Computed values

At the r²SCAN level, TiAl3 (space group Fmmm) shows a density of states within about 0.4 eV of the Fermi energy of 0.429 states/eV per atom.
At the HSE06@PBE level, vacancy-ordered double perovskite Cs2PtCl6 shows a calculated E_g (direct) of 3.377 eV. Experimentally, it has an optical gap of 2.16 eV (powder).
According to MACE-MPA-0 (machine-learned potential), hafnium tantalum carbide (HfTaC2) (space group P4/nmm) has an elastic stiffness constant C44 of 208.8 GPa, a VRH Poisson's ratio of 0.219, an isotropic aggregate V_P of 6.867 km/s, a speed of sound (shear waves, polycrystal) of 4.120 km/s and a Debye temperature from elastic constants of 596.4 K.
According to GGA-PBEsol, beryllium mercury sulfide (BeHg3S4) (space group P-43m) (remark: doubtful) has a formation energy of -0.4 eV/atom.
According to GFN1-xTB (tight binding), anatase TiO2 (space group I41/amd) (+1% biaxial strain in the (001) plane) (remark: doubtful) has a hole effective mass m_h* harmonically averaged over directions of 1.281 m_e. When unstrained TiO2 (anatase, I41/amd) is measured, the hole mass is 0.8 m_e.
At the PET-OMAD-S (machine-learned potential) level, cubic Rb3Sb shows a V/N of 42 Å3/atom.
At the GGA-PBEsol level, rock-salt HfC (space group Fm-3m) (-1.5% uniaxial strain along [001]) (remark: without LO-TO splitting) shows a highest-frequency Γ mode without LO–TO splitting of 499 1/cm.
According to GGA-PBEsol, the Mg-Lu-Sc compound Mg3LuSc2 (space group P-3m1) has a calculated density of 3.999 g/cm3, an average nearest-neighbor distance of 3.099 Å, an a of 5.090 Å, a c lattice constant of 6.253 Å, an average distance from Lu to its 8 nearest neighbors of 3.129 Å and an average distance from Sc to its 8 nearest neighbors of 3.116 Å.
According to GGA-PBEsol, h-ScN has a V/N of 13 Å3/atom. Experiment gives ScN (Fm-3m) a volume of 10.94 Å³/atom (diffraction).
At the r²SCAN level, hexagonal NbB2 (at 2 GPa) shows an ab-plane ρ × λ of 6.119 10⁻¹⁶ Ω m² and a bulk resistivity × MFP, c direction of 5.812 10⁻¹⁶ Ω m².
According to r²SCAN, 2H-AlP has a V/N of 20 Å3/atom.
At the HSE06@PBE level, B3N2P (space group I-4m2) (biaxially strained by +2% in the (100) plane, cell otherwise fixed) shows a calculated E_g (direct) of 2.459 eV.